Relaxed structures from a DFT study of Si on F's site in CaF2 (Fm-3m)

They can include metastable forms and reference structures, such as a clean host or a free molecule. Learned potentials proposed many of the starting structures, and made any amorphous part.

A periodic cell (Ca20F39Si, charge +3), relaxed in r2SCAN with forces of up to 0.13 eV/Å left:
60
Lattice="-2.7192 5.4383 8.1575 8.1575 5.4383 2.7192 -8.1575 5.4383 -2.7192" pbc="T T T"
Si -6.525 6.915 -1.547
F -4.824 6.973 -1.459
F -4.069 4.216 -1.307
Ca -2.591 2.74 0.016
Ca -0.243 10.592 0.033
Ca -2.806 8.184 0.102
Ca -5.405 5.115 0.292
F 1.477 3.15 1.288
F -4.118 6.727 1.287
F -6.813 6.818 1.268
F -1.197 4.144 1.406
F 1.374 6.544 1.362
F -1.391 6.833 1.426
F 1.324 9.381 1.426
F -4.124 9.528 1.37
F -3.895 4.004 1.461
F -1.457 9.442 1.456
Ca -5.47 8.176 2.682
Ca -2.692 5.498 2.793
Ca 2.832 5.55 2.797
Ca -0.016 8.084 2.807
Ca -2.726 10.877 2.763
Ca -0.253 2.802 2.97
F 1.333 4.114 3.959
F -4.05 6.903 4.028
F -4.109 9.539 4.046
F 1.44 6.789 4.128
F 4.213 6.813 4.088
F 6.93 6.806 4.104
F -6.818 9.543 4.068
F -1.346 9.567 4.108
F -9.556 9.662 4.134
F -4.093 12.234 4.127
F -1.423 4.175 4.217
F 1.306 9.403 4.167
F -1.476 12.281 4.155
F -1.323 6.846 4.346
Ca 0.085 5.415 5.441
Ca 2.865 8.135 5.437
Ca -2.762 8.288 5.386
Ca -5.432 10.817 5.37
Ca -0.032 11.015 5.385
Ca -2.819 13.639 5.497
F 1.651 9.857 6.55
F -3.861 6.794 6.811
F 1.379 6.903 6.815
F -4.066 9.547 6.784
F -1.328 9.622 6.822
F 4.125 9.572 6.849
F -4.385 12.248 6.832
F -1.464 12.336 6.829
F 1.306 12.342 6.78
F -1.175 6.933 7.634
Ca 0.426 8.674 7.74
Ca -2.854 11.01 8.092
Ca 2.821 11.064 8.137
Ca -0.012 13.61 8.182
F 3.909 9.463 9.526
F 1.329 9.645 9.475
F 1.449 12.351 9.532

A periodic cell (Ca20F39Si, charge +1), relaxed in r2SCAN with forces of up to 0.20 eV/Å left:
60
Lattice="-2.7192 5.4383 8.1575 8.1575 5.4383 2.7192 -8.1575 5.4383 -2.7192" pbc="T T T"
F -6.689 6.808 -1.244
Ca 0.002 0.094 0.004
Ca -2.777 2.542 0.032
Ca -5.38 5.395 0.017
Ca -2.795 8.237 0.009
Si 0.073 3.49 0.139
F -4.065 4.016 1.34
F -4.083 6.789 1.336
F 1.417 9.571 1.345
F -1.44 3.933 1.376
F 3.902 4.03 1.37
F -6.781 6.727 1.422
F 4.037 6.737 1.357
F -1.446 6.883 1.418
F 1.444 6.949 1.438
F -4.11 9.513 1.42
F -1.34 9.501 1.357
Ca -2.744 5.415 2.698
Ca 2.698 5.453 2.741
Ca -5.424 8.111 2.729
Ca 0.014 8.225 2.769
Ca -2.742 10.795 2.788
Ca -0.041 2.529 2.853
F 1.366 3.998 3.941
F -1.349 4.04 4.03
F -4.072 6.74 4.028
F -1.33 6.732 4.032
F -6.751 9.519 4.022
F 4.045 6.725 4.101
F 1.351 6.778 4.081
F -9.527 9.522 4.076
F -1.358 9.47 4.107
F 1.388 9.502 4.095
F -4.053 12.219 4.07
F 6.725 6.673 4.192
F -4.068 9.439 4.238
F -1.393 12.159 4.155
Ca 0.035 5.369 5.377
Ca -2.67 7.991 5.388
Ca 2.733 8.122 5.426
Ca -5.396 10.896 5.426
Ca -2.729 13.682 5.388
Ca 0.031 10.838 5.457
F -1.25 6.688 6.724
F -4.191 6.779 6.675
F -1.341 9.425 6.729
F -4.154 12.422 6.707
F -1.237 12.36 6.724
F 1.428 6.729 6.767
F -6.61 9.467 6.785
F 1.35 9.45 6.802
F 4.058 9.507 6.77
F -6.751 12.178 6.794
F 1.379 12.224 6.818
F -3.778 9.803 7.124
Ca 0.103 7.996 8.103
Ca 2.671 10.832 8.131
Ca -2.695 11.607 8.136
Ca 0.095 13.681 8.148
F 4.031 9.577 9.53

A periodic cell (Ca39F77Si, charge +1), relaxed in r2SCAN:
117
Lattice="-8.1575 5.4383 8.1575 -8.1575 -8.1575 5.4383 8.1575 5.4383 8.1575" pbc="T T T"
F -1.355 -1.348 1.365
Ca -2.748 -0.051 2.76
F -4.072 -4.094 4.068
F -4.086 -1.375 4.106
F -1.361 -1.367 4.102
F -4.061 1.388 4.079
F -1.388 1.314 4.187
F 1.349 1.333 4.15
Ca -5.317 -5.544 5.382
Ca -2.734 -2.719 5.444
Ca -5.35 0.101 5.446
Ca 2.706 2.738 5.436
Ca 0.002 -0.031 5.495
Ca -2.713 2.73 5.474
F 1.347 4.081 6.748
F -4.231 -4.074 6.795
F -1.366 -1.362 6.807
F -4.053 -1.334 6.811
F -6.795 1.403 6.799
F -4.058 1.392 6.831
F 1.361 1.367 6.819
F -6.803 4.105 6.809
F -4.065 4.084 6.805
F -1.338 4.08 6.789
F 4.068 4.085 6.79
F -6.704 -6.74 6.913
F -6.712 -1.206 6.872
F -1.351 1.363 6.882
Ca -5.413 -2.642 8.19
Ca -2.709 0.021 8.193
Ca -8.152 0.1 8.237
Ca 0.01 2.716 8.176
Ca -5.452 2.768 8.165
Ca -8.213 -5.57 8.322
F -6.802 -4.079 9.384
F -9.518 -4.085 9.521
F -4.1 -4.052 9.501
F -1.351 -1.368 9.476
F -9.505 -1.348 9.511
F -6.789 -1.324 9.532
F -4.075 -1.322 9.531
F 1.365 1.344 9.51
F -9.513 1.397 9.532
F -6.785 1.413 9.541
F -4.074 1.404 9.53
F -6.801 4.149 9.519
F -4.072 4.108 9.521
F -1.347 4.092 9.492
F 1.352 4.087 9.489
F 4.072 4.078 9.511
F -1.355 1.356 9.687
Ca 0.045 -0.114 10.82
Ca 2.746 2.724 10.835
Ca 0.004 5.549 10.786
Ca -8.152 -2.702 10.858
Ca -2.744 -2.732 10.853
Ca -10.853 0.016 10.863
Ca -5.423 0.033 10.889
Ca -8.151 2.766 10.885
Ca -2.741 2.796 10.855
Ca -5.427 5.439 10.905
F -1.481 -1.35 12.131
F 1.459 4.229 12.126
F -1.443 4.285 12.138
F -12.173 -1.386 12.199
F -9.496 -1.35 12.214
F -4.136 -1.375 12.238
F -6.809 -1.345 12.222
F 1.381 1.311 12.151
F -9.505 1.38 12.231
F -6.747 1.38 12.236
F -3.932 1.352 12.244
F -4.102 6.841 12.224
F 1.352 6.833 12.243
F -1.365 6.869 12.23
F -6.792 4.083 12.253
F -4.084 4.092 12.255
F -1.07 1.68 12.57
Ca -10.84 -2.718 13.574
Ca -5.467 -2.73 13.575
Ca -0.009 -2.597 13.6
Ca -2.805 -0.132 13.64
Ca -8.157 0.031 13.563
Ca -5.42 2.721 13.606
Ca 0.027 3.467 13.564
Ca -2.793 5.544 13.601
Ca -0.001 8.208 13.607
Si 0.067 0.81 13.739
F -12.186 -1.373 14.941
F -9.516 -1.319 14.924
F -6.794 -1.323 14.919
F -9.566 1.368 14.943
F -6.813 1.365 14.944
F -4.127 -1.402 14.98
F -1.455 1.247 14.991
F -4.091 1.349 14.955
F -6.784 4.07 14.96
F -4.075 4.094 14.953
F -1.422 4.203 15.018
F -4.097 6.839 14.959
F -1.357 6.84 14.956
F -1.357 9.571 14.962
F -1.432 -1.439 15.081
Ca -10.891 0.026 16.305
Ca -5.449 0.013 16.316
Ca -8.161 2.705 16.295
Ca -2.743 2.735 16.334
Ca -5.428 5.444 16.311
Ca -2.705 8.197 16.315
F -6.775 4.051 17.644
F -9.531 1.38 17.665
F -6.796 1.365 17.663
F -4.059 1.352 17.67
F -4.066 4.085 17.667
F -4.064 6.803 17.665
Ca -5.408 2.68 19.004
F -6.697 4.011 20.334

A periodic cell (Ca20F39Si, charge +2, atomic moments summing to 0.4 μB), relaxed in r2SCAN with forces of up to 0.16 eV/Å left:
60
Lattice="-2.7192 5.4383 8.1575 8.1575 5.4383 2.7192 -8.1575 5.4383 -2.7192" pbc="T T T"
Ca -2.78 2.67 -0.101
Ca -5.373 5.387 0.023
Ca -2.798 8.162 0.01
Si 0.214 2.929 0.522
F -3.919 4.079 1.321
F 3.91 4.084 1.347
F -1.376 6.749 1.335
F 1.361 6.709 1.345
F -1.378 9.491 1.34
F 1.356 9.595 1.34
F 1.219 1.638 1.437
F -1.106 3.893 1.448
F -6.737 6.724 1.405
F -4.081 6.792 1.36
F -4.092 9.526 1.381
Ca -5.398 8.156 2.749
Ca 0.016 8.152 2.715
Ca -2.732 5.489 2.758
Ca 2.774 5.501 2.775
Ca -2.72 10.82 2.756
Ca -0.105 2.598 3.254
F 1.371 4.084 3.985
F -6.807 9.513 4.022
F 1.431 9.488 4.044
F -1.42 4.109 4.138
F -4.062 6.814 4.086
F -1.336 6.798 4.095
F 1.393 6.804 4.059
F 4.172 6.786 4.056
F -9.555 9.534 4.055
F -4.06 9.498 4.128
F -1.317 9.481 4.069
F -4.069 12.23 4.051
F 6.902 6.835 4.2
F -1.46 12.118 4.231
Ca 0.019 5.462 5.43
Ca -2.691 8.152 5.436
Ca 2.812 8.153 5.378
Ca 0.058 10.823 5.442
Ca -5.438 10.858 5.4
Ca -2.818 13.634 5.443
F 1.458 6.764 6.708
F 1.462 9.514 6.728
F -4.18 12.307 6.747
F -4.117 6.75 6.756
F -6.791 9.503 6.76
F 4.082 9.542 6.769
F -1.271 9.584 6.769
F -6.87 12.206 6.763
F 1.353 12.246 6.787
F -1.342 12.334 6.756
F -1.281 6.787 6.872
F -4.072 9.597 6.87
Ca 0.269 8.13 7.981
Ca -2.734 11.152 7.991
Ca 2.696 10.896 8.117
Ca 0.002 13.624 8.124
Ca -2.792 16.204 8.087
F 3.958 9.509 9.505
F 1.325 12.229 9.487

A periodic cell (Ca39F77Si, charge +2, atomic moments summing to 0.5 μB), relaxed in r2SCAN with forces of up to 0.12 eV/Å left:
117
Lattice="-8.1575 5.4383 8.1575 -8.1575 -8.1575 5.4383 8.1575 5.4383 8.1575" pbc="T T T"
F -1.367 -1.221 1.352
Ca -2.789 -0.063 2.785
F -4.019 -4.084 4.026
F -4.107 -1.394 4.098
F -1.383 -1.384 4.097
F -4.115 1.338 4.08
F -1.47 1.254 4.204
F 1.42 1.279 4.193
Ca -5.263 -5.492 5.251
Ca -5.45 -0.028 5.435
Ca -2.737 -2.73 5.452
Ca -0.013 -0.101 5.535
Ca -2.823 2.706 5.515
Ca 2.799 2.721 5.509
Si -8.047 -5.342 6.264
F -6.851 -6.79 6.747
F -6.789 3.987 6.742
F -4.301 -4.084 6.775
F -6.807 -1.59 6.766
F -4.075 -1.356 6.818
F -1.38 -1.39 6.843
F -6.811 1.26 6.777
F -4.106 1.33 6.808
F -1.362 1.359 6.814
F 1.357 1.36 6.815
F -4.109 4.073 6.807
F -1.355 4.068 6.783
F 1.362 4.083 6.772
F 4.103 4.091 6.822
F -9.226 -6.495 6.909
Ca -8.171 -0.018 8.133
Ca -5.45 2.681 8.15
Ca -2.702 5.423 8.136
Ca -5.366 -2.64 8.239
Ca -2.705 0.004 8.182
Ca 0.005 2.717 8.164
Ca -8.195 -5.467 8.909
F -4.066 -4.073 9.52
F -9.513 -1.345 9.481
F -6.8 -1.332 9.502
F -4.059 -1.336 9.544
F 1.351 1.349 9.545
F -9.503 1.407 9.492
F -6.828 1.374 9.498
F -4.09 1.362 9.5
F -1.353 1.356 9.53
F -6.797 4.096 9.494
F -4.094 4.083 9.495
F -1.361 4.083 9.483
F 1.365 4.087 9.487
F 4.084 4.08 9.523
F -9.606 -4.001 9.611
F -6.737 -4.009 9.557
F -1.349 -1.359 9.576
Ca -10.834 0.016 10.825
Ca -2.747 2.74 10.82
Ca 2.724 2.728 10.831
Ca -0.005 5.483 10.804
Ca -2.714 -2.735 10.876
Ca -8.159 -2.629 10.937
Ca -5.481 0.033 10.856
Ca 0.005 0.001 10.906
Ca -8.167 2.733 10.881
Ca -5.407 5.395 10.891
F -12.174 -1.401 12.149
F -4.127 -1.356 12.199
F -9.515 -1.335 12.228
F -6.802 -1.33 12.243
F -9.518 1.372 12.228
F -6.819 1.381 12.225
F -4.134 1.394 12.19
F -1.412 1.4 12.208
F -6.82 4.084 12.235
F -4.092 4.077 12.23
F -1.401 4.14 12.154
F 1.35 4.133 12.17
F -4.093 6.806 12.22
F -1.383 6.795 12.198
F 1.356 6.785 12.207
F -1.403 -1.417 12.337
F 1.441 1.43 12.262
Ca -0.053 2.885 13.401
Ca -2.885 0.038 13.459
Ca -0.009 8.093 13.539
Ca -5.439 -2.721 13.585
Ca -8.172 0.031 13.593
Ca -5.47 2.733 13.593
Ca -2.745 5.451 13.578
F -12.274 -1.37 14.908
F -3.945 -1.365 14.938
F -9.536 -1.343 14.925
F -6.757 -1.345 14.923
F -1.349 1.31 14.89
F -4.07 1.367 14.923
F -1.373 4.037 14.897
F -4.097 4.089 14.945
F -1.366 6.762 14.94
F -1.352 9.453 14.917
F -9.596 1.355 14.954
F -6.816 1.361 14.953
F -6.804 4.056 14.989
F -4.066 6.797 14.965
Ca 0.035 10.701 16.182
Ca -10.904 -0.009 16.303
Ca -5.44 -0.01 16.3
Ca -8.174 2.693 16.341
Ca -2.765 2.758 16.309
Ca -5.451 5.44 16.33
Ca -2.715 8.152 16.313
F -4.08 1.336 17.647
F -9.531 1.345 17.668
F -6.801 1.336 17.651
F -6.807 4.072 17.694
F -4.079 4.076 17.65
F -4.073 6.8 17.659
Ca -5.429 2.677 18.975
F -6.748 4.007 20.377
